DFT results

compound & space group & system & observed & method & remark & result \\
\hline
cadmium mercury sulfide Cd$_{2}$HgS$_{3}$ & P6$_{3}$mc & - & - & vdW-DF-cx & doubtful: it includes the strain energy of another functional's geometry & ΔH$_{f}$ -0.6 eV atom⁻¹ \\
indium zirconium fluoride In$_{2}$ZrF$_{6}$ & C2/m & -1% uniaxial strain along [100] & - & AM05 & - & computed band gap 2.9 eV \\
cadmium mercury telluride Cd$_{2}$Hg$_{5}$Te$_{7}$ & R3m & - & - & PET-OMat-S (machine-learned potential) & - & lowest ω$_{opt}$(Γ) (< 0 if imaginary) 14.87 cm-1 \\
Ba-Sr-Mg compound BaSrMg$_{2}$ & P4/mmm & - & - & DFT-HSE06 & - & bulk modulus 18 GPa \\
barium tin oxide Ba$_{2}$SnO$_{4}$ & Fddd & - & - & DFT-r2SCAN & without LO-TO splitting & top zone-centre optical mode 663 cm-1 \\
Cs3OI & Pm-3m & - & - & DFT-r2SCAN & - & lowest ω$_{opt}$(Γ) (< 0 if imaginary) -59.78 cm-1 \\
PbTiO3 & C2/m & on the lattice of PbHfO3 & - & N12 & - & computed minimum vertical band gap 2.253 eV \\
Ag$_{2}$BaSSiTe$_{3}$ & Cm & - & - & DFT-PBEsol & without LO-TO splitting & top zone-centre optical mode 493 cm-1 \\
CsCd4As3 & P4/mmm & - & volume = 27.29 Å³/atom (200 K, diffraction) & SCAN+rVV10 & - & average volume per atom 27 A^3/atom \\
C$_{3}$MoNTi$_{3}$ & Amm2 & - & - & DFT-HSE06 & - & D(E) averaged from about 0.2 eV below to about 0.2 eV above E$_{F}$ 0.320 states/eV per atom \\
copper gallium chloride CuGaCl$_{4}$ & I$\bar{4}$ & +2% biaxial strain in the (001) plane, other dimensions held & - & DD-r²SCANH & - & computed band gap 5.7 eV \\
CsNaCdO2 & C2/m & - & - & MACE-MPA-0 (machine-learned potential) & - & ΔH$_{f}$ -1.3 eV atom⁻¹ \\